Computed values

formula, space group, case, theory, remark, result, expt.
Na2InGaTe4, "I-42m, no. 121", -, HSE, -, computed bandgap energy 1.24 eV, -
TiSHI, "R3m, no. 160", -, r²SCAN+D3(BJ), -, mh* (harmonic average over directions) 1.443 mₑ, -
CsKAuAs, "Ama2, no. 40", -, PET-MAD-S 1.6 (machine-learned potential), -, lowest q = 0 optical phonon frequency ν_opt (minus sign if imaginary) 39.12 cm-1, -
Pb2Hg4Se3S3, "P1, no. 1", -, GGA-PBEsol, without LO-TO splitting, highest-frequency Γ mode without LO–TO splitting 270 cm-1, -
K2MnF2Cl4, "I4/mmm, no. 139", -, rMS-RPBEl, -, computed bandgap energy 1.73 eV, -
FeMoAl, "P-3m1, no. 164", -, GGA-PBEsol, not the ground state, bulk modulus 196 GPa, -
Ag3SbO4, "P-43n, no. 218", -, r²SCAN, -, calculated density 6.861 g/cc; nearest-neighbor distance averaged over all atoms 2.072 angstrom; unit cell dimension a 6.271 angstrom; mean Sb–neighbor distance (4 nearest neighbors) 1.898 angstrom, -
Ge3Si6C, "R3m, no. 160", -, PET-OMAD-S (machine-learned potential), -, E_form 0.20 eV/atom, -
HfZrSiGeO8, "I-4m2, no. 119", -, MACE-MPA-0 (machine-learned potential), -, bulk modulus 198 GPa, -
Pd3TeS3Se2, "P3m1, no. 156", at the lattice parameters of Pt3TeS3Se2, r²SCAN+rVV10+SOC, -, computed bandgap energy 0.00 eV, -
MgHg2ZnSe4, R3m, -, r²SCAN, -, E_form -0.68 eV/atom, -
ScBi2SbS6, P1, -, evGW@r²SCAN, -, computed bandgap energy 2.91 eV, -
AgCuHgGeSe4, "I-4, no. 82", -, HISS, -, computed direct band gap 0.939 eV; mh* (harmonic average over directions) 0.233 mₑ, -
In2Ga3P2Sb3, "R3m, no. 160", -, r²SCAN+D3(BJ), doubtful: it includes the strain energy of another functional's geometry, E_form -0.22 eV/atom, -
GaAl3BP5, "R3m, no. 160", +1% (0001) biaxial strain, DFT-LDA, -, computed bandgap energy 0.87 eV, -
HgHfF6, "R-3, no. 148", -, r²SCAN, doubtful: it relaxed to a cell whose proportions differ from the given one's by over 8%, E_form -3.15 eV/atom, -
Ta5NbS6, P-31m, -, GGA-PBEsol, -, V/N 15.0 Å3/atom, -
cubic aluminium nitride, "F-43m, no. 216", -, AM05, without LO-TO splitting, highest-frequency Γ mode without LO–TO splitting 651 cm-1, "AlN (F-43m): highest zone-centre phonon = 646 cm⁻¹ (film, infrared spectroscopic ellipsometry)"
MgCdSeS, "Pmm2, no. 25", -2.25% (001) biaxial strain, PET-OMAD-S (machine-learned potential), -, E(ε) − E(0) 8.814 meV/atom; mean in-plane normal stress in the tension-positive convention -3.191 GPa, -
solid hydrogen peroxide (HO), -, +1.6% (110) biaxial strain, PET-OMat-S+D3(BJ) (machine-learned potential), -, V/N 8.0 Å3/atom, unstrained HO (P41212): volume = 8.24 Å³/atom (diffraction)
Pd4AuCuSn2, "Amm2, no. 38", -, r²SCAN, -, E_form -0.34 eV/atom, -
BiTeSe, "C2/m, no. 12", -, PET-OMAD-S (machine-learned potential), without LO-TO splitting, highest-frequency Γ mode without LO–TO splitting 176 cm-1, -
HfPt2S5Se, P3m1, -, r²SCAN+D3(BJ), -, E_form -0.96 eV/atom, -
Ta2RhCu, "P4/mmm, no. 123", -, DFT-LDA, -, density of states within about 0.2 eV of the Fermi energy 0.936 states/eV per atom; Fermi-surface average of vF 4.071 10⁵ m/s, -